[PBEsol] Co2AgCu (space group P4mm): incompressibility = 169 GPa
[PBEsol+DMFT] BaMn2Ge2 (space group I4/mmm), +1% biaxial strain in the (001) plane: largest paramagnetic-state d-shell local moment at long times = 2.535 μB, maximum short-time (τ = 0) d-shell moment = 2.991 μB
[r2SCAN] Nb2ZrTaW4Si4 (space group Amm2): cell volume per atom = 15.5 Å^3/atom
[HSE06] Li2HSbS4 (space group P1) (remark: doubtful): directional harmonic mean hole mass ⟨1/mh*⟩⁻¹ = 2.069 mₑ
[MS-B86bl] SrSnZr2O6 (space group R3): directional harmonic mean hole mass ⟨1/mh*⟩⁻¹ = 1.173 mₑ
[r2SCAN] Nb3CoFe2 (space group P4/mmm): electronic density of states near the Fermi level (within about 0.2 eV) = 0.757 states/eV per atom, electron spin polarization in an energy window around EF = 61.03 %, highest spin moment of any atom = 1.826 μB
[PBEsol] PtCuF4 (space group Immm): magnetization M = 0.07 μB per atom
[rev-vdW-DF2] C26H10F4S4 (space group P2_1/c) (remark: doubtful): directional harmonic mean hole mass ⟨1/mh*⟩⁻¹ = 4.991 mₑ
[r²SCAN+rVV10] SnSiC2 (space group R3m), on the lattice of GeSiC2: mean nearest-neighbour distance = 1.743 angstrom, ⟨dNN⟩ (Sn site, 3-fold coordination) = 2.042 angstrom
[TASK] C6H12N2S4 (space group P-1), at 4 GPa: calculated band-gap energy = 0.41 eV
[HSE06] SnGe4S2Te3 (space group I4mm) (remark: doubtful: it includes the strain energy of another functional's geometry): heat of formation = -0.03 eV atom⁻¹
[HSE06] TaMo (space group Fd-3m), on the lattice of WMo: incompressibility = 305 GPa
[AM05] MgCrRh2 (space group P4/mmm): cell volume per atom = 13.9 Å^3/atom
[PBEsol] TaIr2 (space group Fd-3m): cell volume per atom = 15.7 Å^3/atom
[BLYP+U] ErSb2O4Cl (space group P4/mmm): magnetization M = 0.37 μB per atom
[SevenNet-0 (machine-learned potential)] Ti2Zr2O (space group P4/mmm), on the lattice of Hf2Zr2O: incompressibility = 67 GPa
[r2SCAN] AlB2-type zirconium diboride (space group P6/mmm), -1% uniaxial strain along [0001]: cell volume per atom = 10.2 Å^3/atom; vs measured: unstrained ZrB2 (P6/mmm): volume 10.18 Å³/atom (diffraction)
[r²SCAN+D3(BJ)] CS2 (space group P42/mnm), at 1.5 GPa: incompressibility = 15 GPa
[r2SCAN] In2BSbAs2 (space group Imm2): lattice parameter a = 4.038 angstrom, b-axis length = 4.072 angstrom, c-axis lattice parameter = 18.22 angstrom, density = 5.676 g/cm³, mean nearest-neighbour distance = 2.460 angstrom, distance from arsenic to the closest atom in its first coordination shell = 2.300 angstrom
[PBEsol+DMFT] Fe4CoAl2 (space group R-3m), at 2 GPa: largest paramagnetic-state d-shell local moment at long times = 1.824 μB, maximum short-time (τ = 0) d-shell moment = 2.332 μB
[LDA] IrNi3SiGe (space group P-6m2): electronic density of states near the Fermi level (within about 0.2 eV) = 0.568 states/eV per atom
[r2SCAN] Sn4Si3Ge (space group P3m1), +1.5% biaxial strain in the (0001) plane: cell volume per atom = 28.1 Å^3/atom
[r²SCAN+rVV10] CuTaF6 (space group C2/m): cell volume per atom = 14.0 Å^3/atom
[PBEsol] Ta6NiAs2 (space group P-62m): heat of formation = -0.31 eV atom⁻¹
[rev-vdW-DF2] VSnSe4 (space group C2/m): cell volume per atom = 23.0 Å^3/atom
[HISS] HfIrPd (space group Cmcm): electronic density of states near the Fermi level (within about 0.2 eV) = 0.380 states/eV per atom
[r²SCAN+D3(BJ)] C9H7As3 (space group P-1): calculated minimum direct band gap = 0.856 eV
[PBEsol] La2Pd2Ag (space group Cmmm): density = 8.449 g/cm³, mean nearest-neighbour distance = 2.839 angstrom, lattice parameter a = 4.147 angstrom, b-axis length = 14.71 angstrom, c-axis lattice parameter = 3.856 angstrom, ⟨dNN⟩ (Pd site, 9-fold coordination) = 2.965 angstrom
[PBEsol+DMFT] Y2Mn2Ga2C (space group C2/m): maximum short-time (τ = 0) d-shell moment = 2.916 μB
[PET-OMat-S (machine-learned potential)] CuF2 (copper(II) fluoride) (space group Pa-3): cell volume per atom = 10.7 Å^3/atom; vs measured: CuF2 (P21/c): volume 11.57 Å³/atom (diffraction)
[HISS] RuCu3Al3 (space group R3m), +2% uniaxial strain along [11-20], other dimensions held: electronic density of states near the Fermi level (within about 0.2 eV) = 0.333 states/eV per atom, E_strained − E_unstrained = 3.673 meV atom⁻¹, uniaxial tensile stress (negative in compression) = 3.950 GPa
[HSE06] TiIrGe (space group Pnma): cell volume per atom = 15.1 Å^3/atom